monoclinic PbSbS2Br (space group C2/m, #12), (100) surface, 20.5 Å thick film
functional: LAK
electron affinity: 4.15 eV

B1 HfN, (001) surface, 9.0 Å thick film
functional: PW91
calculated band gap: 0.00 eV
experimental value: bulk HfN (Fm-3m): band gap 0 eV (a metal, no gap)

orthorhombic Nb2VN3 (space group Pmn2_1, #31), (100) surface, 4.4 Å thick film
functional: PBEsol
work function: 3.62 eV

tetragonal CaCrO4 (space group I4_1/amd, #141), (110) surface, 7.8 Å thick film
functional: PET-OMAD-S (machine-learned potential)
surface energy: 0.46 J/m2

monoclinic ordered Si0.5Ge0.1Sn0.4 (space group Cm, #8)
functional: r2SCAN
calculated gap between filled and empty levels: 0.016 eV

InGaS2 (space group P-3m1), sheet, 3 layers
functional: PBE+D3(BJ)
remark: doubtful
ionization energy: 5.81 eV

BiSbTe3, Te_Bi⁰ defect in a sheet, 20-atom host supercell, chemical potentials taken from the elemental phases
functional: PBEsol
defect formation energy: 1.15 eV

V3S4 (space group P63/m)
functional: PBEsol
density of states within about 0.4 eV of the Fermi level: 0.568 states/eV per atom

Na4MgTe2BrCl (space group I4mm)
functional: PBE+D3(BJ)
hole mass (harmonic mean over directions): 0.506 m_e
shear modulus (Hill average): 16.68 GPa
Young's modulus (Hill average): 42.03 GPa

GeSi5 (space group I-4m2), P substituting for Si (site 3 of 3), 1 in 25
functional: PBEsol
lattice constant a: 3.859 Å
lattice constant c: 16.43 Å
mean distance from the doped site to its 4 nearest neighbours: 2.365 Å
change in volume per atom: -0.771 %

rocksalt RbCl (space group Fm-3m, #225), (001) surface, 19.6 Å thick film
functional: LDA
electron affinity: 1.70 eV
experimental value: RbCl (Fm-3m): electron affinity 0.5 eV (film, photoelectric yield with synchrotron radiation)

orthorhombic ordered Hf0.25Zr0.75O2 (space group Amm2, #38), V_O⁰ defect (site 3 of 6), 24 atoms per supercell
functional: r2SCAN
largest shift of a host atom: 0.079 Å